{"formula": "MgZn4O5", "sg": "#44", "case": "uniaxial strain ε = +1.2% along [010]", "xc": "DFT (r2SCAN)", "V/N [Å^3/atom]": 11.9}
{"formula": "TaReAl10", "sg": "#149", "xc": "PET-OMat-S (machine-learned potential)", "shear modulus (VRH average) [GPa]": 89.49, "isotropic Young's modulus in the Voigt–Reuss–Hill (VRH) scheme [GPa]": 214.8, "C11 [GPa]": 222.4, "C12 [GPa]": 54.86, "C13 [GPa]": 69.91, "C33 [GPa]": 244.2}
{"formula": "BiSbSeTe2", "case": "nanosheet", "xc": "DFT (PBEsol)", "remark": "doubtful: it includes the strain energy of another functional's geometry", "ΔEf [eV per atom]": -0.20}
{"formula": "InAlTe2", "sg": "#166", "xc": "DFT (PBE)", "lowest optical phonon frequency at Γ (imaginary shown as negative) [cm-1]": 49.36}
{"formula": "Sr2TiNbO6", "sg": "#123", "xc": "SevenNet-0 (machine-learned potential)", "remark": "without LO-TO splitting", "highest phonon wavenumber at q = 0 (without LO–TO splitting) [cm-1]": 582}
{"formula": "PbSi3Ge4", "sg": "P3m1", "case": "-4.5% biaxial strain in the (0001) plane", "xc": "MACE-MPA-0 (machine-learned potential)", "ΔE vs. the undeformed cell [meV per atom]": 34.39, "avg. in-plane stress (+ = tension) [GPa]": -5.052}
{"formula": "Pb4C3Ge", "sg": "P3m1", "xc": "rev-vdW-DF2", "V/N [Å^3/atom]": 21.9}
{"formula": "HfZr2N3", "sg": "#164", "xc": "DFT (PBEsol)", "unit-cell parameter a [Å]": 3.201, "lattice parameter c [Å]": 7.877, "ρ_calc [g/cm^3]": 9.574, "average nearest-neighbor distance ⟨dNN⟩ [Å]": 2.251, "min. N–1NN distance [Å]": 2.237, "maximum distance from N to its first-shell neighbors [Å]": 2.299}
{"formula": "Cr4CN3", "sg": "#47", "xc": "DFT (PBE)", "remark": "doubtful: it includes the strain energy of another functional's geometry", "ΔEf [eV per atom]": -0.24}
{"formula": "NaAg3I4", "sg": "#215", "xc": "DFT (PBE)", "V/N [Å^3/atom]": 38.4}
{"formula": "InBN2", "sg": "#156", "xc": "HSE06@PBE", "theoretical E_gap [eV]": 1.89}
{"formula": "GeSb2Se2Te2", "case": "nanosheet, uniaxial strain εyy = +2%, y in-plane and ⊥ shortest lattice vector", "xc": "DFT (r2SCAN)", "electron effective mass [m_0]": 0.18}
{"formula": "Pt4FeAl3", "sg": "#156", "xc": "DFT (PBEsol)", "ΔEf [eV per atom]": -0.53}
{"formula": "GeSi7", "sg": "#25", "xc": "WC", "theoretical E_gap [eV]": 0.41}
{"formula": "Cu2CdWO4", "sg": "I4mm", "xc": "DFT (r2SCAN)", "ΔEf [eV per atom]": -0.94}
{"formula": "SnPtS4", "sg": "#10", "xc": "r2SCAN+D3(BJ)", "theoretical E_gap [eV]": 1.21}
{"formula": "Li2ScTaS4", "sg": "P2/m", "case": "+3% uniaxial strain along [010]", "xc": "DFT (PBE)", "unit-cell parameter a [Å]": 6.091, "b-axis length [Å]": 3.600, "lattice parameter c [Å]": 6.275, "ρ_calc [g/cm^3]": 4.441, "average nearest-neighbor distance ⟨dNN⟩ [Å]": 2.548, "min. Li–1NN distance [Å]": 2.557}
{"formula": "InScN2", "sg": "#156", "case": "+2% biaxial strain in (0001), no Poisson relaxation", "xc": "PET-MAD-S 1.6 (machine-learned potential)", "ΔE vs. the undeformed cell [meV per atom]": 12.02, "avg. in-plane stress (+ = tension) [GPa]": 6.170}
{"formula": "TiMoGe", "sg": "P3m1", "xc": "TPSS", "near-Fermi-level density of states (DOS, window half-width ≈ 0.2 eV) [states/eV per atom]": 0.705, "average Fermi velocity [10⁵ m/s]": 2.311}
{"formula": "LuIn3", "sg": "Pm-3m", "xc": "PET-OMAD-S (machine-learned potential)", "V/N [Å^3/atom]": 23.2, "expt.": "volume = 23.59 Å³/atom (diffraction)"}
{"formula": "Tb3Fe2Cu2Pb4", "sg": "C2/m", "xc": "DFT (PBE)", "unit-cell parameter a [Å]": 16.45, "b-axis length [Å]": 4.490, "lattice parameter c [Å]": 7.203, "β (conventional cell) [deg]": 113.5}
{"formula": "HfSiO", "sg": "#129", "xc": "PBE+D3(BJ)", "remark": "doubtful", "near-Fermi-level density of states (DOS, window half-width ≈ 0.2 eV) [states/eV per atom]": 0.145}
{"formula": "Pb4S2SeTe", "sg": "#10", "case": "under biaxial strain of -0.5% in the (001) plane", "xc": "optB88-vdW", "V/N [Å^3/atom]": 29.9}
{"formula": "SnSi2O6", "sg": "#5", "case": "uniaxial strain ε = +1.5% along [100]", "xc": "PET-MAD-S 1.6 (machine-learned potential)", "lowest optical phonon frequency at Γ (imaginary shown as negative) [cm-1]": 110.0}